Simulation summary

Calculations on the palladium Σ = 11 (113) coincidence-site-lattice boundary containing boron with our DFT code (PBE) yield a GB energy of 0.104 J/m^2, an energy change on solute segregation of -0.488 eV per solute, an E_seg of the least bound solute of -0.488 eV and an eGB of 0.260 Å.
With VASP (PBEsol with hybrid band edges), we obtain for AlSb:Zn ([Zn] = 10^20.62 cm⁻³, growth temperature 700 °C, anion share 0.75) (remark: in holes, at the solubility limit) a log10 of the doping limit in cm⁻³ of 19.68.
Calculations on 20 µm of 3C-AlGaN2, doped to 5.5e15 cm⁻³ with Band-to-band tunnelling model with HSE06 gap and PBE momentum matrix elements yield a log10 tunnel current at BV of -17.5 A/cm².
Calculations on 2H-tantalum(IV) selenide with r2SCAN+rVV10 yield a formation enthalpy of -0.94 eV/atom.
In the lab, LaS2 (phase not stated) shows a cohesive energy of 377.81 kcal/mol. In the lab, LaS2 (tetragonal) shows a density of 4.9 g/cm³. Calculations on α-lanthanum disulphide [#14] with r2SCAN yield a calculated density of 4.81 g/cm3, an energy above the lowest-energy combination of other phases of -8 meV/atom and a cohesive energy Ec of 5.43 eV/atom.
When NaClO3 (P213) is measured, the volume is 14.05 Å³/atom (diffraction). Calculations on cubic sodium chlorate with r2SCAN yield a mean atomic volume of 14.0 Å3/atom.
Calculations on interstitial hydrogen in lutetium sesquisulfide (Lu2S3) [#62] with the study of a defect (r2SCAN, against HSE06's band edges) yield a ΔEf of the defect at midgap under optimal growth conditions for its formation of 0.92 eV.
With our DFT code (PBE), we obtain for Ti/BeTe(2 ML)/GaP(110) a Schottky barrier height for electrons of 1.50 eV, a log10 DOS at mid-gap of 13.39 per eV and cm², an interfacial separation energy of 0.607 J/m^2 and an index of interface behaviour S of 0.31.
With r2SCAN, we obtain for KLaF4 [I41/amd] a net magnetic moment μ of 0.00 μB/atom.
With r2SCAN+rVV10, we obtain for iridium diboride (IrB2) [#12] a formation enthalpy of -0.09 eV/atom.
Calculations on the (110) face of BaSrPt [#216] with r2SCAN+rVV10 yield a surface energy γ of 0.63 J/m^2.
With HSE06, we obtain for LiLuS2 [R-3m] a theoretical smallest valence-to-conduction band separation at the same k-point of 4.26 eV.
With r2SCAN+rVV10, we obtain for SrOsO5 [#14] a net magnetic moment μ of 0.00 μB/atom.
With r2SCAN, we obtain for TcPt3B [#156] a mean atomic volume of 13.5 Å3/atom.
With r2SCAN, we obtain for KCu4AsS4 [#4] a formation enthalpy of -0.47 eV/atom.
With r2SCAN+rVV10, we obtain for the (110) face of Pa3In [#139] a surface energy γ of 1.86 J/m^2.
Calculations on Si: the Si(001) surface with 2 C and 1 O added, structure cf1a41 with our DFT code (PBEsol) yield an E − E_initial of -2.16 eV.
Calculations on SrBiS2F [#129] with r2SCAN+rVV10 yield a formation enthalpy of -2.03 eV/atom.
With HSE06, we obtain for wurtzite-derived BeCN2 a theoretical smallest valence-to-conduction band separation at the same k-point of 7.18 eV.
Calculations on 1H-CaAlSi with r2SCAN yield a mean atomic volume of 22.3 Å3/atom.
With PBE, we obtain for ThCr2Si2-type SrCo2Si2 [#139] a net magnetic moment μ of 0.00 μB/atom.
With PET-MAD, by classical dynamics, we obtain for rubidium lead trifluoride (RbPbF3) [#62] (element: F, temperature: 800, vacancies: 0) a log10 of the F tracer diffusivity (or its upper bound) at 800 K in the defect-free crystal from universal MLIP molecular dynamics of -5.75 cm²/s, a log10 of the F-ion conductivity (or its upper bound) at 800 K in the defect-free crystal from MD with a universal machine-learning potential of -1.09 S/cm and an activation energy of fluorine self-diffusion in the pristine crystal from universal-potential molecular dynamics of 0.47 eV.
With a hybrid's calculation of manganese's light (HSE06 ΔSCF on r2SCAN+U's structure, scaled to measurement), we obtain for CdAl2Se2S2 [#5] (ion: Mn2+) a Mn²⁺ emission energy of 2.09 eV.
Calculations on trisodium orthovanadate (Na3VO4) [#114] with r2SCAN yield a mean atomic volume of 12.8 Å3/atom.
With r2SCAN+rVV10, we obtain for Ag9GaTeS5 [P213] a formation enthalpy of -0.24 eV/atom.
Calculations on HgTeO2F4 [P-1] with HSE06 yield a theoretical smallest valence-to-conduction band separation at the same k-point of 4.33 eV.
With B3LYP, we obtain for CuZn2AlS4 [Pnma] a theoretical smallest valence-to-conduction band separation at the same k-point of 3.20 eV and a calculated density of 3.53 g/cm3.
Calculations on SiC: 4H-SiC with 1 C and 1 N added, and 2 Si removed, structure bb7d85 with r2SCAN yield an E − E_initial of -7.85 eV.
With HSE06, we obtain for anhydrous beryllium sulfate (BeSO4) [#82] a theoretical band gap of 9.14 eV.
Calculations on the (001) face of Ca2Sc3CO4 [#139] with r2SCAN yield an electron work function of 2.83 eV.
With PBE, we obtain for BaPd [#63] a mean atomic volume of 31.2 Å3/atom.
With PBE, we obtain for Ba2Pt [#166] a theoretical band gap of 0.00 eV.